Computed values

Task: estimate the r²SCAN result for a sheet of ZrTeS4.
Answer: lattice constant a 3.743 Å, lattice constant b 6.589 Å and height between the outermost atoms 2.943 Å

Task: estimate the PET-MAD-S 1.6 (machine-learned potential) result for As₃GeLiSi in Cc, no. 9.
Answer: shear modulus (Hill average) 26.77 GPa, Young's modulus (Hill average) 68.04 GPa, highest zone-centre vibration of the computed cell 425.3 cm⁻¹, energy of mixing from LiGe2As3 and LiSi2As3 in the Imm2 structure -3.490 meV/atom, Poisson's ratio (Hill average) 0.271 and longitudinal speed of sound in a polycrystal 4.546 km/s

Task: estimate the r2SCAN+D3(BJ)+SOC result for the (10-10) surface of Ba4SiGe in R-3m (9.6 Å film) (remark: doubtful: it includes the strain energy of another functional's geometry).
Answer: surface energy 0.49 J/m2

Q: What does PET-OMat-S (machine-learned potential) give for a neutral As vacancy defect (v_As) in AsGa₂P in P4̄m2, no. 115 (32-atom cell, from the pure elements)?
A: The formation energy is 2.90 eV.

Q: What does r²SCAN give for AsLiRb₂ in Cmcm, no. 63?
A: The electron effective mass is 0.20 m_e.

Q: What does GAM give for the (001) surface of HgSe in Pmmn (19.2 Å film) (remark: doubtful: it includes the strain energy of another functional's geometry)?
A: The surface energy is 0.32 J/m2.

As measured, undoped Bi2CuO4 (P4/ncc) has a band gap of 1.75 eV.
Q: What does PBE0 give for a Pt-for-Cu substitution (Pt_Cu) in kusachiite (copper bismuth oxide) (1 in 4) (remark: not the ground state)?
A: The calculated widest gap near the Fermi level is 3.061 eV, the calculated gap between filled and empty levels is 3.061 eV, the net spin moment of the cell is 3 μB and the largest spin moment on one atom is 0.739 μB.

Task: estimate the r²SCAN result for Ti6SiC2 in P-6.
Answer: density 4.867 g/cm³, mean distance to the nearest neighbour 2.346 Å, lattice constant a 6.479 Å, lattice constant c 3.184 Å, mean distance from Si to its 9 nearest neighbours 2.622 Å and mean distance from C to its 9 nearest neighbours 2.399 Å

Q: What does PBEsol give for P substituting for C in Cr2C in R-3m (14.3% P)?
A: The density of states within about 0.4 eV of the Fermi level is 0.927 states/eV per atom.

Task: estimate the PBEsol result for Heusler Au₂DyIn (1 1 0) (9.8 Å film).
Answer: calculated band gap 0.00 eV

Task: estimate the PBEsol result for Ga₂GeMgN₄ (1 0 0) in I4̄2m, no. 121 (4.6 Å film).
Answer: calculated band gap 0.00 eV

As measured, NiAs2 (Pnnm) has a volume of 16.29 Å³/atom (diffraction).
Task: estimate the r²SCAN result for rammelsbergite (nickel diarsenide) in Pnnm, no. 58.
Answer: volume 16.2 Å³/atom

Q: What does TM give for a neutral Ga antisite on the Sb site (Ga_Sb) in Ga₃Hf₃Sb₃Ti₇ in P6̄2m, no. 189 (32-atom cell, from the pure elements) (remark: doubtful: it includes the strain energy of another functional's geometry)?
A: The formation energy is 0.38 eV.

Task: estimate the HSE06 result for a Nb-for-Zr substitution (Nb_Zr) in AlC₂Ta₂Zr in P6₃/mmc, no. 194 (1 in 8).
Answer: density of states within about 0.4 eV of the Fermi level 0.243 states/eV per atom

Q: What does r2SCAN+D4 give for a neutral Mg vacancy defect (v_Mg) (site 2 of 3) in CdMg₃S₈Zn₄ in P3m1, no. 156 (64-atom cell) (remark: doubtful: the moment doesn't fit the electron count, so bands are partly filled on this k-mesh)?
A: The net spin moment of the cell is 1.661 μB and the largest spin moment on one atom is 0.365 μB.

Task: estimate the PBEsol+DMFT result for CCrGeMn₂ (1 0 0) in I4/mcm, no. 140 (5.2 Å film).
Answer: largest lasting moment of a d shell in the paramagnet 2.775 μB and largest instantaneous moment of a d shell 3.101 μB